First-principles data

crystal	symmetry	system	functional	remark	result	experiment
anti-litharge cuprous iodide	-	-	DFT (LDA)	-	calculated band gap 1.34 eV	CuI (F-43m): band gap = 3.0 eV (approximate)
Zn6SeSTe4	P3	-	SevenNet-l3i5 (machine-learned potential)	without LO-TO splitting	ω_max(Γ) 277 cm⁻¹	-
CdSnS2	P4mm	-	DFT (LDA)	-	ΔE_f -0.29 eV atom⁻¹	-
Ga5AlN6	P3m1	-2.4% (10-10) biaxial strain	DFT-r2SCAN	-	elastic strain energy 17.02 meV atom⁻¹; average in-plane stress (tensile positive) -10.35 GPa	-
Cu2ScGaO4	Imm2	-	DFT (LDA)	doubtful	direction-averaged hole mass m_h (harmonic mean) 3.401 m₀	-
rock-salt InN	Fm-3m	-	DFT-PBE	-	atomic volume 13.3 Å³ per atom	InN (P63mc): volume = 15.39 Å³/atom (diffraction)
SbB5P6	P-62m	at 2 GPa	r2SCAN+D3(BJ)	-	density of states within about 0.4 eV of the Fermi energy 0.265 states/eV per atom	-
ZrVN2	P-6m2	-	revPBE	doubtful	mean magnitude of the group velocity on the Fermi surface 3.078 10⁵ m/s	-
Ag2SnBr6	Fm-3m	-	PW91	-	m_e* 0.46 m₀	-
ordered W0.5Mo0.5Te2	-	2D sheet	HSE06@PBE	-	electron affinity (EA) 3.35 eV	-
4H-germanium carbide	-	-	DFT (LDA)	-	lowest q = 0 optical phonon frequency ν_opt (minus sign if imaginary) 124.4 cm⁻¹	-
rutile TiO2	P42/mnm	-0.5% biaxial strain in the (001) plane	revPBE	-	atomic volume 10.8 Å³ per atom	unstrained TiO2 (P42/mnm): volume = 10.40 Å³/atom (diffraction)
SiPS3	-	2D sheet	DFT-PBE	-	ionization potential (IP) 5.47 eV	-
HgZnS2	R3m	-	MACE-MPA-0+D3(BJ) (machine-learned potential)	-	compression modulus 65 GPa	-
Pb2HfTiO6	P4/mmm	at 5 GPa	DFT-PBEsol	-	calculated band gap 1.59 eV	-
ordered Cd0.5Zn0.5F2	-	2D sheet, uniaxial Δa/a_0 = +2.4%, with a the shortest lattice vector	DFT-PBEsol	-	lateral strain ε_lat (in-plane) -0.858 %	-